First-principles data

Formula & Symmetry & System & Theory & Remark & Maximum zone-center phonon frequency (no LO-TO splitting) [cm⁻¹] & experiment \\
\hline
Al$_{2}$B$_{3}$As$_{3}$Sb$_{2}$ & Imm2, No. 44 & P = 8 GPa & r²SCAN & without LO-TO splitting & 649 & - \\
Rb$_{3}$K$_{3}$OSe$_{2}$ & Fmm2, No. 42 & - & SevenNet-0 (machine-learned potential) & without LO-TO splitting & 299 & - \\
CaMgSb & I4/mmm, No. 139 & - & HSE06 & without LO-TO splitting & 245 & - \\
wurtzite BeTe & P63mc & -0.75% biaxial strain in the (11-20) plane & PBEsol & without LO-TO splitting & 521 & BeTe (F-43m): highest zone-centre phonon = 461 cm⁻¹ (film, Raman scattering) \\
LuCo2Ge2 & I4/mmm & +3% uniaxial strain along [001] & MACE-MPA-0 (machine-learned potential) & without LO-TO splitting & 258 & - \\
Rb$_{2}$CuBr$_{3}$Cl & Amm2, No. 38 & - & PBEsol & not the ground state; without LO-TO splitting & 276 & - \\
BeO$_{2}$ & Pa$\bar{3}$, No. 205 & - & r²SCAN & without LO-TO splitting & 958 & - \\
Pd$_{3}$Si$_{2}$ & R$\bar{3}$m, No. 166 & +2.4% biaxial strain parallel to (0001), zero out-of-plane strain & MACE-MPA-0 (machine-learned potential) & without LO-TO splitting & 301 & - \\